Relaxed structures from a DFT study of interstitial K in PbS (Fm-3m)

They can include metastable forms and reference structures, such as a clean host or a free molecule. Learned potentials proposed many of the starting structures, and made any amorphous part.

A periodic cell (KPb27S27, charge +1), relaxed in r2SCAN+rVV10:
55
Lattice="8.9129 0 -8.9129 0 8.9129 -8.9129 8.9129 8.9129 0" pbc="T T T"
Pb 11.859 11.854 -17.811
Pb 14.879 14.878 -17.801
S 11.724 11.717 -15.021
S 15.012 15.029 -15.01
S 8.915 8.909 -14.864
Pb 11.86 8.921 -14.879
Pb 8.93 11.853 -14.879
Pb 17.803 14.876 -14.881
Pb 14.873 17.817 -14.875
K 13.369 13.358 -13.368
S 8.907 5.971 -11.852
S 5.972 8.886 -11.855
Pb 8.913 8.911 -11.889
S 11.854 8.933 -11.853
Pb 14.879 8.925 -11.861
S 8.919 11.851 -11.852
Pb 17.81 11.856 -11.861
Pb 8.937 14.879 -11.859
Pb 11.866 17.817 -11.868
S 15.022 11.717 -11.724
S 11.727 15.031 -11.725
Pb 6.206 6.168 -11.625
Pb 11.621 11.654 -11.618
S 8.912 2.958 -8.912
Pb 8.91 5.939 -8.915
S 5.974 5.972 -8.922
S 11.852 5.971 -8.911
S 2.962 8.911 -8.913
Pb 5.937 8.912 -8.914
S 8.913 8.911 -8.913
Pb 11.889 8.913 -8.914
S 14.861 8.911 -8.914
S 11.852 11.85 -8.918
S 5.97 11.851 -8.906
Pb 8.911 11.883 -8.91
Pb 14.877 11.855 -8.931
S 8.912 14.859 -8.912
Pb 11.858 14.877 -8.935
Pb 8.911 17.819 -8.913
Pb 11.626 6.164 -6.205
Pb 6.208 11.648 -6.205
S 8.918 5.97 -5.974
S 5.974 8.932 -5.974
S 11.856 8.886 -5.973
S 8.906 11.85 -5.971
Pb 3.015 2.996 -5.897
S 5.891 3.028 -5.892
S 3.017 5.887 -5.899
Pb 5.891 5.913 -5.895
Pb 8.914 8.912 -5.937
S 3.022 3.029 -3.021
Pb 5.898 2.996 -3.015
Pb 3.02 5.915 -3.026
S 5.896 5.889 -3.016
S 8.914 8.912 -2.964

A periodic cell (KPb64S64, charge +1), relaxed in r2SCAN+rVV10:
129
Lattice="-11.8838 0 11.8838 0 11.8838 11.8838 -11.8838 11.8838 0" pbc="T T T"
Pb -0.001 0.003 0.001
Pb -2.968 2.968 0.002
Pb -2.97 0.003 2.97
Pb -5.93 2.984 2.988
S -2.971 2.969 2.971
Pb -0.002 2.969 2.969
S -5.937 5.938 3.036
Pb -2.986 5.931 2.986
Pb -8.905 5.953 3.013
Pb -11.87 8.925 2.984
S -8.919 8.917 3.038
Pb -5.952 8.902 3.014
S -11.886 11.886 2.969
Pb -8.926 11.871 2.988
Pb -8.905 3.012 5.95
S -5.934 3.032 5.934
Pb -2.987 2.984 5.93
S -8.95 5.908 5.905
Pb -5.932 5.935 5.933
S -3.036 5.938 5.937
Pb -11.841 5.952 5.95
S -11.817 8.917 5.935
Pb -8.921 8.921 5.933
S -5.904 8.947 5.904
S -8.92 11.821 5.934
S -14.853 11.889 5.941
Pb -11.867 11.871 5.928
S -11.883 14.849 5.94
Pb -3.014 8.901 5.952
Pb -5.95 11.841 5.95
Pb -11.867 2.984 8.925
S -8.921 3.033 8.921
Pb -5.949 3.012 8.905
S -11.818 5.938 8.918
Pb -8.922 5.935 8.922
S -5.905 5.908 8.95
Pb -3.013 5.953 8.905
Pb -11.84 8.902 8.903
Pb -5.933 8.921 8.921
S -3.038 8.917 8.919
Pb -8.905 11.841 8.904
S -5.934 11.821 8.92
Pb -14.8 11.941 8.915
S -11.862 11.865 8.911
Pb -2.988 11.871 8.926
Pb -11.938 14.798 8.914
S -14.878 14.873 8.912
S -8.95 8.947 8.951
S -14.835 8.958 8.96
S -17.776 11.906 8.962
S -8.964 14.833 8.964
S -11.903 17.78 8.958
Pb -17.548 9.19 9.19
Pb -9.191 17.55 9.19
S -8.918 5.938 11.818
Pb -5.95 5.953 11.842
Pb -8.903 8.902 11.84
S -5.936 8.917 11.817
S -11.883 2.969 11.883
Pb -8.924 2.984 11.867
S -14.851 5.941 11.888
Pb -11.868 5.931 11.868
Pb -14.799 8.913 11.939
S -11.863 8.911 11.863
Pb -2.984 8.924 11.87
S -17.779 8.958 11.903
S -20.797 11.89 11.885
Pb -17.823 11.941 11.938
S -14.849 11.889 11.889
Pb -11.888 11.889 11.888
S -8.911 11.865 11.862
Pb -5.928 11.871 11.867
S -2.969 11.885 11.886
Pb -14.85 14.849 11.889
S -11.887 14.849 11.888
Pb -8.914 14.798 11.939
S -5.94 14.85 11.883
S -17.826 14.873 11.861
S -14.874 17.828 11.864
Pb -11.938 17.826 11.938
S -8.958 17.78 11.903
S -11.888 20.798 11.888
Pb -11.94 8.913 14.799
S -8.96 8.958 14.836
Pb -14.85 11.889 14.85
S -11.89 11.889 14.849
Pb -8.915 11.941 14.8
Pb -17.825 14.798 14.8
Pb -11.889 14.849 14.85
S -17.781 17.781 14.835
Pb -14.801 17.825 14.8
S -11.888 5.941 14.851
S -14.875 8.91 14.875
S -17.828 11.866 14.876
S -5.942 11.89 14.854
S -20.799 14.849 14.855
S -14.85 14.848 14.851
S -8.912 14.873 14.878
Pb -20.826 17.798 14.863
S -11.865 17.828 14.874
Pb -17.796 20.823 14.864
S -14.85 20.797 14.85
Pb -9.19 9.189 17.548
Pb -17.548 17.549 17.548
S -20.96 17.664 17.662
S -17.662 20.957 17.662
S -11.903 8.958 17.779
S -14.876 11.865 17.828
Pb -11.938 11.941 17.823
S -8.962 11.905 17.776
S -17.774 14.832 17.775
Pb -14.8 14.798 17.825
Pb -20.827 14.859 17.796
S -11.861 14.873 17.827
Pb -23.759 17.798 17.796
S -14.835 17.78 17.78
Pb -14.864 20.823 17.796
Pb -17.795 23.761 17.795
K -19.312 19.315 19.31
S -11.885 11.889 20.797
S -14.855 14.849 20.799
Pb -17.796 14.859 20.827
Pb -14.862 17.798 20.827
Pb -23.758 20.823 20.827
Pb -20.827 23.761 20.827
S -17.662 17.664 20.96
S -20.96 20.958 20.96
Pb -17.796 17.798 23.76
Pb -20.827 20.823 23.759

A periodic cell (KPb27S27, charge +1), relaxed in HSE06:
55
Lattice="8.9129 0 -8.9129 0 8.9129 -8.9129 8.9129 8.9129 0" pbc="T T T"
Pb 11.854 11.851 -17.799
Pb 14.885 14.885 -17.795
S 11.708 11.699 -15.032
S 15.031 15.044 -15.031
S 8.916 8.912 -14.867
Pb 11.855 8.931 -14.884
Pb 8.941 11.851 -14.886
Pb 17.796 14.884 -14.885
Pb 14.878 17.808 -14.879
K 13.369 13.36 -13.369
S 5.975 8.882 -11.852
Pb 8.914 8.908 -11.88
S 11.852 8.935 -11.85
Pb 14.883 8.933 -11.856
Pb 17.798 11.853 -11.855
Pb 8.944 14.886 -11.854
Pb 11.861 17.808 -11.862
S 8.909 5.975 -11.848
S 8.917 11.845 -11.849
S 15.032 11.699 -11.709
S 11.707 15.045 -11.708
Pb 6.22 6.181 -11.608
Pb 11.604 11.637 -11.603
S 8.913 2.954 -8.913
Pb 8.91 5.949 -8.915
S 5.977 5.976 -8.917
S 11.848 5.975 -8.911
S 2.959 8.913 -8.912
Pb 5.946 8.908 -8.913
S 8.913 8.914 -8.914
Pb 11.881 8.909 -8.915
S 14.864 8.913 -8.915
S 5.975 11.845 -8.911
S 11.849 11.844 -8.917
Pb 8.911 11.878 -8.911
Pb 14.885 11.852 -8.942
S 8.914 14.862 -8.913
Pb 11.854 14.885 -8.944
Pb 8.911 17.817 -8.914
Pb 11.61 6.179 -6.218
Pb 6.223 11.634 -6.223
S 8.917 5.974 -5.977
S 5.975 8.934 -5.975
S 11.853 8.88 -5.975
S 8.909 11.844 -5.976
Pb 3.03 3.012 -5.883
S 5.883 3.039 -5.883
S 3.028 5.879 -5.888
Pb 5.878 5.9 -5.88
Pb 8.911 8.909 -5.946
S 3.032 3.039 -3.031
Pb 5.883 3.011 -3.031
Pb 3.034 5.9 -3.038
S 5.886 5.88 -3.027
S 8.912 8.914 -2.961

A periodic cell (KPb27S27, net moment 1 μB), relaxed in HSE06:
55
Lattice="8.9129 0 -8.9129 0 8.9129 -8.9129 8.9129 8.9129 0" pbc="T T T"
Pb 11.85 11.849 -17.81
Pb 14.886 14.884 -17.8
S 11.713 11.708 -15.026
S 15.015 15.044 -15.01
S 8.904 8.911 -14.861
Pb 11.856 8.919 -14.884
Pb 8.929 11.849 -14.889
Pb 17.807 14.883 -14.879
K 13.371 13.353 -13.368
S 8.921 5.973 -11.852
Pb 8.916 8.913 -11.877
S 11.875 8.935 -11.871
S 8.911 11.859 -11.862
Pb 17.804 11.851 -11.859
Pb 8.939 14.884 -11.854
S 5.981 8.88 -11.845
S 15.021 11.695 -11.718
S 11.728 15.044 -11.724
Pb 6.22 6.177 -11.607
Pb 11.604 11.639 -11.609
S 8.908 2.956 -8.917
S 5.974 5.974 -8.906
Pb 8.917 5.953 -8.908
S 11.859 5.965 -8.916
S 2.964 8.911 -8.923
Pb 5.948 8.912 -8.91
S 8.912 8.908 -8.915
Pb 11.874 8.91 -8.915
S 14.858 8.916 -8.902
S 11.851 11.849 -8.914
S 5.962 11.859 -8.916
Pb 8.91 11.872 -8.916
Pb 14.879 11.85 -8.936
S 8.917 14.851 -8.91
Pb 11.861 14.883 -8.934
Pb 8.911 17.817 -8.914
Pb 11.61 6.176 -6.218
Pb 6.215 11.638 -6.221
S 8.912 5.964 -5.966
S 5.956 8.933 -5.952
Pb 8.912 8.908 -5.953
S 11.848 8.887 -5.98
Pb 14.868 8.907 -5.965
S 8.912 11.85 -5.975
Pb 3.028 3.013 -5.884
S 5.882 3.049 -5.886
S 3.028 5.879 -5.888
Pb 5.891 5.91 -5.889
S 3.03 3.049 -3.031
Pb 5.888 3.003 -3.027
Pb 3.025 5.91 -3.024
S 5.889 5.861 -3.025
S 8.925 8.916 -2.968
Pb 11.863 8.908 -2.959
Pb 5.972 8.913 -2.941

A periodic cell (KPb27S27, charge +1), relaxed in DD-RSH-CAM:
55
Lattice="8.9129 0 -8.9129 0 8.9129 -8.9129 8.9129 8.9129 0" pbc="T T T"
Pb 11.854 11.853 -17.804
Pb 14.883 14.883 -17.799
S 11.715 11.705 -15.026
S 15.023 15.04 -15.023
S 8.916 8.912 -14.865
Pb 11.857 8.925 -14.883
Pb 8.935 11.852 -14.885
Pb 17.801 14.882 -14.884
Pb 14.876 17.814 -14.877
K 13.369 13.359 -13.369
S 8.914 5.973 -11.851
S 5.972 8.886 -11.854
Pb 8.914 8.908 -11.882
S 11.855 8.931 -11.853
Pb 14.882 8.927 -11.858
S 8.913 11.848 -11.852
Pb 17.804 11.854 -11.855
Pb 8.939 14.884 -11.856
Pb 11.863 17.814 -11.864
S 15.026 11.705 -11.715
S 11.715 15.041 -11.716
Pb 6.216 6.175 -11.612
Pb 11.608 11.643 -11.607
S 8.913 2.954 -8.912
Pb 8.911 5.947 -8.914
S 5.974 5.973 -8.913
S 11.852 5.973 -8.915
S 2.961 8.913 -8.912
Pb 5.944 8.909 -8.913
S 8.913 8.914 -8.914
Pb 11.882 8.909 -8.915
S 14.862 8.913 -8.914
S 5.971 11.848 -8.914
S 11.852 11.846 -8.913
Pb 8.911 11.879 -8.911
Pb 14.884 11.854 -8.937
S 8.914 14.86 -8.913
Pb 11.856 14.883 -8.939
Pb 8.911 17.817 -8.914
Pb 11.613 6.172 -6.216
Pb 6.218 11.64 -6.218
S 8.913 5.971 -5.974
S 5.973 8.929 -5.973
S 11.855 8.884 -5.973
S 8.913 11.847 -5.972
Pb 3.025 3.006 -5.887
S 5.886 3.035 -5.887
S 3.023 5.883 -5.893
Pb 5.883 5.906 -5.885
Pb 8.912 8.909 -5.945
S 3.03 3.035 -3.028
Pb 5.888 3.006 -3.026
Pb 3.03 5.907 -3.033
S 5.89 5.884 -3.023
S 8.913 8.914 -2.963

A periodic cell (KPb27S27, net moment 1 μB), relaxed in DD-RSH-CAM:
55
Lattice="8.9129 0 -8.9129 0 8.9129 -8.9129 8.9129 8.9129 0" pbc="T T T"
Pb 11.845 11.841 -17.819
Pb 14.888 14.889 -17.802
S 11.7 11.706 -15.04
S 15.024 15.048 -15.016
S 8.907 8.909 -14.86
Pb 8.92 11.842 -14.894
Pb 17.811 14.888 -14.88
K 13.37 13.354 -13.368
S 8.926 5.972 -11.857
Pb 8.915 8.908 -11.881
S 11.874 8.937 -11.868
Pb 17.811 11.847 -11.855
S 8.914 11.862 -11.86
Pb 8.936 14.891 -11.852
S 5.983 8.886 -11.843
S 15.035 11.698 -11.705
S 11.724 15.049 -11.714
Pb 6.223 6.184 -11.604
Pb 11.61 11.639 -11.613
S 8.908 2.961 -8.916
S 5.969 5.973 -8.902
Pb 8.912 5.953 -8.914
S 11.862 5.963 -8.917
S 2.967 8.91 -8.921
Pb 5.944 8.909 -8.912
S 8.912 8.911 -8.914
Pb 11.877 8.909 -8.916
S 14.856 8.915 -8.905
Pb 14.884 11.847 -8.93
S 5.966 11.861 -8.912
Pb 8.911 11.871 -8.915
S 11.849 11.851 -8.916
S 8.917 14.847 -8.91
Pb 11.86 14.89 -8.929
Pb 8.913 17.819 -8.914
Pb 11.615 6.177 -6.214
Pb 6.213 11.636 -6.217
S 8.912 5.962 -5.964
Pb 2.941 8.913 -5.974
S 5.959 8.936 -5.954
S 11.843 8.891 -5.984
Pb 14.869 8.907 -5.965
S 8.91 11.852 -5.976
Pb 3.038 3.016 -5.875
S 5.882 3.046 -5.887
S 3.025 5.879 -5.889
Pb 5.885 5.904 -5.886
Pb 8.909 8.91 -5.948
S 3.029 3.046 -3.031
Pb 5.877 3.005 -3.037
Pb 3.027 5.904 -3.031
S 5.887 5.855 -3.026
S 8.921 8.915 -2.97
Pb 11.862 8.907 -2.957
Pb 5.975 8.908 -2.94
